Computed values

ordered Cd0.2Zn0.8Se0.4Te0.6 (R3m, #160), +2% uniaxial strain along [1-100]
functional: PBEsol
remark: without LO-TO splitting
highest zone-center phonon: 222 cm⁻¹

FeCuZn6 (P4/mmm, #123)
functional: r2SCAN
remark: not the ground state; without LO-TO splitting
highest zone-center phonon: 228 cm⁻¹

Na2MgZrSe4 (P2/m, #10)
functional: PBEsol
remark: without LO-TO splitting
highest zone-center phonon: 272 cm⁻¹

wurtzite AlAs (P63mc), -2.4% uniaxial strain along [0001]
functional: PBEsol
remark: without LO-TO splitting
highest zone-center phonon: 366 cm⁻¹
experiment: unstrained AlAs (zinc blende, F-43m): highest zone-centre phonon 363 cm⁻¹ (Raman)

TaF4 (I4/mmm), -1% biaxial strain in the (001) plane
functional: LDA
remark: without LO-TO splitting
highest zone-center phonon: 621 cm⁻¹

rubidium tribromide (RbBr3) (P-1, #2)
functional: PET-OMAD-S (machine-learned potential)
remark: without LO-TO splitting
highest zone-center phonon: 175 cm⁻¹

Na2Al2OSe3 (C2, #5)
functional: r2SCAN
remark: without LO-TO splitting
highest zone-center phonon: 789 cm⁻¹

InAu2Bi (Pm, #6), at 8 GPa
functional: r2SCAN
remark: without LO-TO splitting
highest zone-center phonon: 140 cm⁻¹

ordered FrTlI1.5Br0.5 (Pm, #6), +2% uniaxial strain along [001]
functional: HSE06
remark: without LO-TO splitting
highest zone-center phonon: 69 cm⁻¹

CoNiFe (Imm2, #44)
functional: EAM (force field)
remark: without LO-TO splitting
highest zone-center phonon: 265 cm⁻¹

hexagonal Ni3Sn, +1.6% biaxial strain in the (10-10) plane
functional: SevenNet-l3i5 (machine-learned potential)
remark: without LO-TO splitting
highest zone-center phonon: 242 cm⁻¹

BaIr2Sb2 (I4/mmm, #139)
functional: rVV10
remark: without LO-TO splitting
highest zone-center phonon: 188 cm⁻¹